First-principles data

SOGGA gives Cu<sub>2</sub>Ni<sub>2</sub>TeO<sub>6</sub> (space group No. 12) (remark: doubtful: it includes the strain energy of another functional's geometry) a formation energy from the elements of -0.65 eV per atom. PET-MAD-S 1.6 (machine-learned potential) predicts that YIn2AlSb4 (space group I4/mmm) (remark: without LO-TO splitting) has an ω<sub>max</sub>(Γ) of 246 cm^-1. DFT-PBEsol gives BeAg₂SnTe₄ (space group P1) an atomic volume of 29.4 Å³/atom. DFT-HSE06 gives RbRuTe<sub>2</sub> (space group No. 15) (at p = 1.5 GPa) a theoretical energy band gap of 0.00 eV. DFT-HSE06 gives Cd<sub>4</sub>SSe<sub>2</sub>Te (space group No. 38) (at p = 2 GPa) a lattice constant a of 4.317 angstrom, a b of 8.651 angstrom, a c of 12.22 angstrom, a crystal density of 5.582 g/cm³, an average nearest-neighbor distance of 2.599 angstrom and a shortest Se nearest-neighbour distance of 2.606 angstrom. DFT-r2SCAN gives Si2C3 (space group Imm2) a theoretical energy band gap of 0.00 eV. When unstrained Sr2SnO4 (Cmce) is measured, the optical gap is 4.6 eV (roughly, at an unstated temperature, by optical absorption). DFT-HSE06 predicts that Sr2SnO4 (space group P42/ncm) (+1% uniaxial strain along [001]) has a theoretical energy band gap of 4.57 eV. PET-MAD-S 1.6 (machine-learned potential) predicts that PdHgIn<sub>4</sub> (space group No. 74) has an arithmetic mean of the Voigt and Reuss shear moduli of 18.18 GPa, an isotropic Young's modulus in the Voigt–Reuss–Hill (VRH) scheme of 49.52 GPa, a highest zone-center phonon frequency of the computed cell of 168.2 cm^-1, an energy per atom referenced to the P4/mmm atomic arrangement of 2.808 meV per atom, a ν<sub>H</sub> of 0.362 and a speed of sound (longitudinal, polycrystalline) of 3.083 km s⁻¹.